Simulation summary

With rev-vdW-DF2, we obtain for atomic H on H-precovered Mo(321) (10.8 H/nm²) (A = 1.67 nm²) (remark: this method missed its lab check on clean surfaces; the clean surface's cell may differ in width) a shift in adsorption energy vs. the clean surface (positive if weaker) of 0.36 eV.
With RPBE ΔSCF on r2SCAN+rVV10 geometries, we obtain for a surface Ru atom (bonded to 9 Ru, and to Sn of the adsorbate; 1.2 Å below the adsorbate-free surface's top heavy atom) beside intact adsorbed Sn(NMe2)4 on 0.25 ML O(hcp)/Ru(0001)-(2×2) (θ = 0.99 nm⁻²) (remark: its lab check passed, but had no case like this; at best metastable, as a reacted form is lower; a bond of the surface opens) a Ru 3d5/2 binding energy (referenced to the Fermi level, calibrated to one measured line) of 279.71 eV and an EB(Ru 3d5/2) − EB(substrate Ru 3d5/2) of -0.28 eV.
Calculations on the reaction Rh(C2H4)2(Cp)* + H* → Rh(C2H4)2* + CpH* on Si-terminated MnP-type RhSi(011) (axes b < a < c) with harmonic transition-state theory on optB88-vdW//rev-vdW-DF2 (remark: the same calculation in rev-vdW-DF2 missed its lab check on barriers; DFT didn't follow the whole path) yield a log10 of the forward rate constant in site⁻¹ s⁻¹ at 200 °C and unit coverages of 5.5, a log10 of the forward rate constant in site⁻¹ s⁻¹ at 300 °C and unit coverages of 7.0, a log10 of the forward rate constant in site⁻¹ s⁻¹ at 400 °C and unit coverages of 8.0 and a log10 of the reverse rate constant in s⁻¹ at 300 °C, per site at unit coverages of -9.2.
Calculations on the gas-phase reaction Si(CH2Ph)(OMe)3 → Si(OMe)3 + CH2Ph with ωB97M(2)//PBE0-D3(BJ) yield a ΔH_diss(298 K) of the bond of 361.8 kJ/mol.
Calculations on substitutional cerium (Ce(C)) in carbon [Fd-3m] with HSE (remark: not checked against measurements) yield a q_max (stable charge states) of 2 e and a q_min (lowest stable charge state) of -1 e.
Calculations on HexSH adsorbed on bare RuO2(110) (0.85 intact molecules per nm²) with rev-vdW-DF2 (remark: the same calculation in r2SCAN+rVV10 missed its lab check; at best metastable, as a reacted form is lower in r2SCAN+rVV10) yield an adsorption energy (negative if bound) of -2.38 eV.
Calculations on a surface Co atom (bonded to 9 Co, and to O of the adsorbate; 0.2 Å above the adsorbate-free surface's top heavy atom) beside intact adsorbed HCOOH on uncovered (0001) face of cobalt (θ = 1.19 nm⁻²) with RPBE ΔSCF on r2SCAN+rVV10 geometries (remark: its calibration, in a metal, may not carry over; about the mean of a spin-split line) yield a Co 2p3/2 binding energy (referenced to the Fermi level, calibrated to one measured line) of 778.16 eV.
With r²SCAN, we obtain for a Si dangling bond (backed by two Si and one O) with P in place of the Si near the interface of HfO2 on Si(001) (at a depth of 0.5 Å in Si, measured from interface 1 between its upper (001) face and HfO2) (remark: one site in one model; the same calculation in HSE06 missed its lab check) a (0/-2) charge transition level above the Si VBM of 0.68 eV.
Calculations on an O atom (bonded to 1 In and 2 Ga at 1.82 to 2.23 Å) in a-InGaZnO4 (low density, 4.75 g/cc) (pristine structure from quench run 8) with LAK on r2SCAN geometries (remark: such values missed their lab check; a learned potential made the glass) yield a ¹⁷O quadrupolar coupling constant C_Q of 4.75 MHz.
Calculations on the bcc Mo(110) / 3.1 O atoms per nm² / hcp Ru(0001) junction (listed from the bottom up, matched at 14:15 surface cells, strained by up to 1.4%, each crystal's close-packed rows turned from the last one's by 11°) with LAK + Landauer transport (remark: the same calculation in r2SCAN missed its lab check on sharp joins of pure metals; an idealized interface) yield an ASR (area-specific resistance) of 1.04 fΩ m², a 1 − T̄ for electrons incident from the lower Mo (T̄ = mean transmission probability) of 50.5 %, a mean electron reflection probability for incidence from the upper Ru of 66.4 % and an area-normalised Landauer conductance, G/A of 0.5635 ×10¹⁵ S/m².
With r2SCAN+rVV10, we obtain for Ce-doped polar orthorhombic ZrO2 (Pca2₁) with Ce on 6.25% of cation sites (Zr30Ce2O64 SQS (one configuration), (001) film strained biaxially by +1%, collective polarization reversal, o-t-o path) (remark: not checked against measurements) a ferroelectric switching energy barrier of 34.3 meV per formula unit, a total energy change on polarization reversal with the dopant configuration frozen of 2.7 meV per formula unit and a spontaneous polarisation along c, taken as half the switched charge of 47.3 μC/cm².
Calculations on substitutional cerium on the lanthanum site (Ce(La)) in hexagonal lanthanum oxide with DD-RSH-CAM yield a Ce–O nearest-neighbour bond length for charge +1 of 2.27 Å, an off-centre displacement of the Ce atom at charge +1 of 0.01 Å, a Ce–O nearest-neighbour bond length for charge 0 of 2.34 Å, an off-centre displacement of the Ce atom at charge 0 of 0.01 Å, a Ce–O nearest-neighbour bond length for charge -1 of 2.32 Å and an off-centre displacement of the Ce atom at charge -1 of 0.10 Å.
Calculations on the band of the N-H stretch of weakly hydrogen-bonded NH bonded to three Al (6 modes per cell) on AlN(10-10) with NH2 and H coadsorbed one per site on all first-layer Al and N atoms respectively (simulation cell of 0.9 nm²) with r2SCAN+rVV10 (remark: rough for a hydrogen-bonded group) yield a ν_anh (Morse estimate) of 3123 cm^-1.
With r2SCAN+rVV10, we obtain for a C atom (in C6H6N; bonded to H and 2 C; one of 5 alike) of the adsorbed product of the step OH* + aniline → NHPh* + H2O on hydroxyl-terminated MgO(111) with 13.1 bridging OH groups per square nanometer (θ = 1.09 nm⁻²) (remark: the product may have lower forms) an interatomic distance between bonded C and H atoms of 1.09 Å, a shortest C-C bond distance of 1.38 Å, an upper end of the C–C bond-length range of 1.42 Å and a z − z(top heavy atom of the adsorbate-free surface) of 2.6 Å.
With rev-vdW-DF2, we obtain for the band of the Hf-O stretch of OH bonded to two Hf (mixed with the skeletal bend at Hf bonded to three Cl and three O; one mode per cell) at the reacting site before the step O-H* + O-HfCl3* → (O)2HfCl2* + HCl (earlier: HfCl4 binds at O-H and loses Cl as HCl) on hydroxylated monoclinic HfO2(-111), with 2.3 terminal OH and 2.3 bridging OH per nm² (1.3 nm² cell) (remark: not checked against measurements; less sure, as it couples to atoms that were held) an IR intensity per cell with the field normal to the surface of 6.0 km/mol.
Calculations on the gas-phase dissociation TaCl5(PMe3) → TaCl4(PMe3) + Cl with PBE0-D3(BJ)//ωB97X-D3(BJ) (remark: not checked against measurements) yield a bond dissociation energy at 0 K of 3.69 eV.
Calculations on ε-titanium hydride [I4/mmm] with rev-vdW-DF2 (remark: not checked against measurements) yield a formation energy of -0.52 eV/atom. Experimentally, it has a formation enthalpy of -0.499 eV per atom (the most negative of five values that differ by 15%).
Calculations on substitutional nitrogen on the oxygen site next to substitutional magnesium on the hafnium site (N(O)–Mg(Hf)) in ordered Hf0.5Zr0.5O2 [Pc] (polar orthorhombic phase, alternating Hf/Zr (001) layers, charge state -1, O site coordinated by 2 Hf (2.04–2.14 Å) and 1 Zr (2.17 Å)) with r²SCAN (remark: such values missed their lab check, which had only other elements) yield an initial-state shift in Zr 3d core-electron binding energy (ΔCEBE) from its perfect-crystal value, for a single atom 2.7 Å from the defect center of -0.31 eV, an initial-state shift in Hf 4f core-electron binding energy (ΔCEBE) from its perfect-crystal value, for a single atom 2.9 Å from the defect center of -0.32 eV, an initial-state shift in Zr 3d core-electron binding energy (ΔCEBE) from its perfect-crystal value, for a single atom 3.2 Å from the defect center of -0.32 eV and an initial-state shift in Zr 3d core-electron binding energy (ΔCEBE) from its perfect-crystal value, for a single atom 4.2 Å from the defect center of -0.24 eV.
With scalar-relativistic MP2, we obtain for an isolated neutral Ge–Nb atom pair (for the lowest-energy unrestricted determinant found) (remark: unlike r2SCAN's) a difference between the numbers of majority- and minority-spin electrons at 1.8 Å of 1, a difference between the numbers of majority- and minority-spin electrons at 2 Å of 1 and a difference between the numbers of majority- and minority-spin electrons at 2.2 Å of 1.
With r2SCAN+rVV10, we obtain for the band of the umbrella of GeH3 bonded to Ge (2 modes per cell) at the reacting site after the step Ge2H6(g) → GeH3* + GeH3* (at the two atoms of one dimer (bare Ge and bare Ge)) on otherwise H-covered Si(001)-2×1 (2.4 nm² cell) (remark: not checked against measurements; this method's intensities are noisy on Si and Ge, and weak ones by twofold or more; the product may have lower forms) an IR intensity per cell with the field normal to the surface of 170 km/mol.
Calculations on the triangular-microfaceted close-packed step (B step) between N-terminated (111) terraces of titanium nitride [Fm-3m] (single-height unreconstructed steps separated by 6.0 Å terraces on (331), edge termination ranked second in stability by PBEsol at the centre of the chemical potential window, lowest coordination number 2 on N, surplus of 0.33 N atoms per period with respect to bulk and terraces) with r2SCAN+rVV10 on rescaled PBEsol geometries (remark: this method missed its lab check; a single point with large forces left, so relaxing it would change the energy; run without spin, though a magnetic state lies lower; may include a rearrangement that the flat terrace's cell can't make; the unreconstructed terrace may be unstable against steps) yield a ledge energy per edge period with μ at the mean of its pure-element bounds of 2225 meV, an E_step per unit length (μ midway between the pure-element limits) of 743.0 meV/Å, a step formation energy per period in the Ti-rich limit (μ_Ti of pure Ti) of 2907 meV and a step formation energy per period in the N-rich limit (μ_N of pure N) of 1543 meV.
Calculations on the (10-10) surface of Ti5Si3 [P63/mcm] (outer planes as cut: Ti2Si2/Ti2/Ti2/Si2 at depths of 0.0/1.6/2.2/2.5 Å) with optB88-vdW//rev-vdW-DF2 (remark: not checked against measurements) yield a surface energy per unit area (at mid-range chemical potentials) of 2.29 J/m2.
Calculations on a free-standing 1.07 nm thick (001) film of TiSi2 [Fddd] (with a the shortest axis and c the longest, 5 atomic layers) with r²SCAN (remark: this method missed its lab check on elements' work functions; magnetic here, unlike the bulk, perhaps spuriously) yield an electron work function of 3.69 eV.
Calculations on Li2RhAl [F-43m] (r2SCAN-relaxed structure) with r2SCAN + SOC yield a vF (Fermi-surface average) of 8.73 ×10⁵ m/s.